Simulation summary

## C$_6$Cl$_4$O$_2$ in P2$_1$/c, +1.5% biaxial strain in the (001) plane
HSE06+D3 results
mean atomic volume: 18 Å3/atom
expt.: unstrained C6Cl4O2 (P21/c): volume 17.01 Å³/atom (100 K, diffraction)

## In2GaSb3 in C2/m
GGA-PBEsol results
mean atomic volume: 26 Å3/atom

## Re-Cr-Mn compound Re$_2$CrMn$_3$ in R-3m
GGA-PBEsol results
mean atomic volume: 12 Å3/atom

## Au7Al in Fm-3m
HSE results
mean atomic volume: 17 Å3/atom

## PbHg$_2$Te$_3$ (lead mercury telluride) in P-3m1, at 1 GPa
SevenNet-l3i5 (machine-learned potential) results
mean atomic volume: 30 Å3/atom

## Cu2HgGeS4 in Pmn21, at 12 GPa
vdW-DF results
mean atomic volume: 19 Å3/atom
expt.: Cu2HgGeS4 (I-42m) at ambient pressure: volume 19.84 Å³/atom (diffraction)

## Pb6SSeTe4 in Cm, biaxial ε∥ = -3%, (100) plane
GFN1-xTB (tight binding) results
mean atomic volume: 28 Å3/atom

## Ba$_3$V$_2$O$_8$ (barium vanadium oxide) in R-3m, +1% uniaxial strain along [1-100]
PET-MAD-S 1.6 (machine-learned potential) results
mean atomic volume: 16 Å3/atom
expt.: unstrained Ba3V2O8 (R-3m): volume 15.79 Å³/atom (diffraction)